AM05 gives CsRbIn2Br6 (#8) (remark: doubtful: it includes the strain energy of another functional's geometry) a formation energy of -1.26 eV atom⁻¹.

DFT-HSE06 predicts that YMn2Ga2 (#139) (remark: not the ground state) has a formation energy of -0.40 eV atom⁻¹.

WC gives MgCd2O3 (#9) a formation energy of -1.61 eV atom⁻¹.

MACE-MPA-0 (machine-learned potential) predicts that Ba2SrZn2 (P-3m1) has a formation energy of -0.10 eV atom⁻¹.

DFT-HSE06 predicts that BeZnSi2Sb3P (#1) has a formation energy of -0.07 eV atom⁻¹.

MS2 predicts that NaRhS2 (#166) (remark: doubtful: it includes the strain energy of another functional's geometry) has a formation energy of -0.87 eV atom⁻¹.

DFT (LDA) gives TiAgAl2 (#123) a formation energy of -0.30 eV atom⁻¹.

DFT-PBEsol predicts that Mn4BC (#97) has a formation energy of -0.22 eV atom⁻¹.

r2SCAN+SOC gives Ba2AgAuAs2 (#187) (remark: doubtful: it includes the strain energy of another functional's geometry) a formation energy of -1.02 eV atom⁻¹.

DFT-HSE06 predicts that ordered La2Se2.5S0.5 (#2) (remark: doubtful: it includes the strain energy of another functional's geometry) has a formation energy of -2.21 eV atom⁻¹.

DFT-r2SCAN predicts that CdZnGa4O8 (R3m) has a formation energy of -1.86 eV atom⁻¹.

DFT-r2SCAN predicts that Rb4HgP2 (R-3m) has a formation energy of -0.46 eV atom⁻¹.

DFT-r2SCAN gives OsInO4 (#14) (remark: doubtful) a formation energy of -1.37 eV atom⁻¹.

optB88-vdW gives VCu3 (#221) a formation energy of 0.24 eV atom⁻¹.

rVV10+SOC gives PtCu2Al (P4/mmm) (remark: doubtful: it includes the strain energy of another functional's geometry) a formation energy of -0.41 eV atom⁻¹.

DFT-PBEsol predicts that LaAgNiZn (R3m) has a formation energy of -0.24 eV atom⁻¹.

MS1 predicts that InGa2AlN2P2 (#6) has a formation energy of -0.26 eV atom⁻¹.

PBEsol+D3(BJ) predicts that Zn4SSe2Te (R3m) has a formation energy of -0.48 eV atom⁻¹.

DFT (LDA) predicts that Mg3NP (#221) has a formation energy of -0.76 eV atom⁻¹.

DFT-PBEsol predicts that L10 TiAl has a formation energy of -0.41 eV atom⁻¹. Experimentally, it has a formation enthalpy of -72.7 kJ/mol.

r2SCAN+D3(BJ)-ATM gives SrSnP2O8 (#12) a formation energy of -2.61 eV atom⁻¹.

PET-OMat-S (machine-learned potential) gives Pb4SSe2Te (#123) a formation energy of -0.50 eV atom⁻¹.

PET-OMat-S (machine-learned potential) predicts that ScNbRu4 (#216) has a formation energy of -0.16 eV atom⁻¹.

DFT-r2SCAN gives Ba2LuVO6 (#225) a formation energy of -3.26 eV atom⁻¹.

DFT (LDA) predicts that YScZn2 (#123) has a formation energy of -0.38 eV atom⁻¹.

MACE-MPA-0 (machine-learned potential) predicts that Cr2WNi9 (#164) has a formation energy of 0.00 eV atom⁻¹.

DFT-HSE06 gives Cd4PbSTe4 (#160) (remark: doubtful: it includes the strain energy of another functional's geometry) a formation energy of -0.52 eV atom⁻¹.

BLYP gives NaLuBi2O6 (#146) a formation energy of -1.83 eV atom⁻¹.

DFT-PBEsol predicts that MgYPt2Al2 (P-3m1) has a formation energy of -0.96 eV atom⁻¹.

r2SCAN+rVV10 gives V2NiSi2 (#127) a formation energy of -0.47 eV atom⁻¹.

DFT-HSE06 predicts that MoW2 (#67) (remark: doubtful: it includes the strain energy of another functional's geometry) has a formation energy of 0.00 eV atom⁻¹.

DFT-PBEsol gives Ti2Nb4NiRu5 (#139) a formation energy of -0.36 eV atom⁻¹.